DFT results

We ran PBEsol on CrAu2 (space group I4/mmm) and found that its magnetic moment per atom is 0.00 μB/atom.
When In3S4 (space group Fd-3m) is calculated with r²SCAN, the cell volume per atom is 24.1 Å³ per atom. Experimentally, In3S4 (Fd-3m) has a volume of 22.02 Å³/atom (diffraction).
When LaScAl2O6 (space group P4/mmm) is calculated with LDA (remark: doubtful: it includes the strain energy of another functional's geometry), the ΔHf is -3.43 eV per atom.
When Sr2TaNO3 (space group Immm) (at 6 GPa) is calculated with BEEF-vdW, the hole effective mass (harmonic mean over directions) is 0.359 m0.
We ran HSE06 on Cs3K2AgSb2 (space group R-3m) (-3.6% biaxial strain in the (10-10) plane) and found that its electron effective mass m* is 0.20 m0.
We ran PBEsol on Sr2CdO2I2 (space group C2/m) (on the lattice of Sr2ZnO2I2) and found that its GH is 18.36 GPa, its E_VRH is 48.41 GPa, its ν (Hill average) is 0.318, its longitudinal wave velocity of the polycrystalline aggregate is 3.487 km s⁻¹ and its shear sound speed (polycrystalline) is 1.801 km s⁻¹.
We ran HSE06 on TiNi5Cu2 (space group I4/mmm) and found that its cell volume per atom is 11.3 Å³ per atom.
When KAgPtF6 (space group P312) (+2% biaxial strain in the (0001) plane) is calculated with r²SCAN, the lattice strain Δd/d0 of the (0001) planes is -4.021 %.
When stannite-type Cu2CdSnTe4 (+3% uniaxial strain along [100]) is calculated with r²SCAN, the cell volume per atom is 30.5 Å³ per atom.
When C14H4S12 (space group P-1) is calculated with rVV10 (remark: doubtful), the hole effective mass (harmonic mean over directions) is 1.408 m0.
We ran N12-SX on PbI4 (space group I-42m) and found that its calculated Eg (direct) is 1.423 eV.
When Sc3TiO2 (space group P63/mmc) (at 6 GPa) is calculated with vdW-DF2, the cell volume per atom is 14.4 Å³ per atom.